Computed values

Zn3MnS4 (P3m1)
functional: r2SCAN
calculated minimum vertical gap between the valence and conduction bands: 2.28 eV

lanarkite-type dilead molybdate
functional: r2SCAN+rVV10
calculated minimum vertical gap between the valence and conduction bands: 3.24 eV

triclinic PdCrF₆ (P1̄)
functional: r2SCAN+U+rVV10
calculated minimum vertical gap between the valence and conduction bands: 0.81 eV

Bi2Cu4S5 (R-3m)
functional: r2SCAN
calculated minimum vertical gap between the valence and conduction bands: 0.05 eV

hexagonal Rb₃OI (P6₃/mmc)
functional: PBE
calculated minimum vertical gap between the valence and conduction bands: 0.87 eV

monoclinic K₂MgHfSe₄ (P2/m)
functional: HSE06
calculated minimum vertical gap between the valence and conduction bands: 1.79 eV

monoclinic HfNF (Cc)
functional: r2SCAN
calculated minimum vertical gap between the valence and conduction bands: 2.64 eV

KSrNbO4 (P-1)
functional: HSE06
calculated minimum vertical gap between the valence and conduction bands: 5.93 eV

monoclinic Tl₂Mg₃(CN₂)₄ (C2/m)
functional: HSE06
calculated minimum vertical gap between the valence and conduction bands: 2.42 eV

Cs2Tl7I9 (C2/m)
functional: PBE
calculated minimum vertical gap between the valence and conduction bands: 2.64 eV

Y2NCl3 (P21/m)
functional: HSE06
calculated minimum vertical gap between the valence and conduction bands: 4.22 eV
mass density: 3.67 g/cm³
ΔE vs. competing phases: 13 meV per atom

tetragonal BaAgCuS₂ (I4̄m2)
functional: r2SCAN
calculated minimum vertical gap between the valence and conduction bands: 1.33 eV

rhombohedral CuScO₃ (R3̄)
functional: r2SCAN
calculated minimum vertical gap between the valence and conduction bands: 1.06 eV

1T-PtS2 (P-3m1)
functional: HSE06
calculated minimum vertical gap between the valence and conduction bands: 1.68 eV

tetragonal BaCaTe₂ (I4₁/amd)
functional: r2SCAN+rVV10
calculated minimum vertical gap between the valence and conduction bands: 1.92 eV

trigonal Sr₃P₂ (strontium phosphide) (P3̄m1)
functional: r2SCANh
calculated minimum vertical gap between the valence and conduction bands: 2.41 eV
mass density: 3.42 g/cm³
expt.: Sr3P2 (phase not stated): density = 2.68 g/cm³

orthorhombic LiCaF₃ (Cmcm)
functional: HSE06
calculated minimum vertical gap between the valence and conduction bands: 10.29 eV

monoclinic TcP₂O₇ (C2/c)
functional: HSE06
calculated minimum vertical gap between the valence and conduction bands: 3.63 eV

RbAs (P212121)
functional: PBE
calculated minimum vertical gap between the valence and conduction bands: 0.59 eV

MgAlF5·2H2O (Imma)
functional: r2SCAN+rVV10
calculated minimum vertical gap between the valence and conduction bands: 6.94 eV

orthorhombic Lu₂S₃ (lutetium sulfide) (Pnma)
functional: HSE06
calculated minimum vertical gap between the valence and conduction bands: 1.48 eV

tetragonal Tl₂ZnGeTe₄ (I4̄2m)
functional: HSE06
calculated minimum vertical gap between the valence and conduction bands: 0.72 eV

CsCl-type strontium telluride (Pm3̄m)
functional: HSE06
calculated minimum vertical gap between the valence and conduction bands: 1.06 eV
expt.: SrTe (Fm-3m): smallest direct gap = 3.6 eV (optical spectroscopy)

cubic rubidium lead trichloride
functional: PBE
calculated minimum vertical gap between the valence and conduction bands: 2.19 eV